Bi4O3(BO3)2 in P21/c was studied in r2SCAN+D3, where its static dielectric constant equals 38.9.
Within B3LYP, WB4 in P63/mmc is found to have a lattice constant a of 2.970 angstrom and a c-axis length of 10.957 angstrom.
Within LAK, orthorhombic Cs2SO4 is found to have a theoretical minimum direct band gap of 5.98 eV.
As measured, YbCl2 (Pbca) has a = 6.7, b = 13.18, c = 6.96 Å (diffraction, on the paper's own axes). YbCl2 in Pbca was studied in RPBE, where its lattice constant a equals 6.912 angstrom, its b lattice parameter equals 13.623 angstrom and its c-axis length equals 7.104 angstrom.
Experiment gives Ir (Fm-3m) a volume of 14.15 Å³/atom (diffraction). Ir was studied in BLYP, where its V/N equals 15.2 Å^3/atom.
In the lab, GeS (Pnma) shows a = 10.481, b = 3.646, c = 4.299 Å (diffraction, on the paper's own axes). Within AM05, alpha-GeS is found to have a lattice constant a of 10.354 angstrom, a b lattice parameter of 3.648 angstrom and a c-axis length of 4.228 angstrom.
As measured, EuF2 (Fm-3m) has a volume of 16.23 Å³/atom (diffraction). EuF2 in Fm-3m was studied in DFT-PBEsol, where its V/N equals 15.9 Å^3/atom.
In the lab, RbCl (Fm-3m) shows a band gap of 8.2 eV (rocksalt, 80 K, direct, Γ15(3/2)-Γ1 interband threshold, optical absorption). B1 RbCl (on the r2SCAN+rVV10 structure) was studied in r2SCAN+rVV10 with independent particles and HSE06's gap, where absorption reaches 1 per μm, where its theoretical optical bandgap equals 6.36 eV.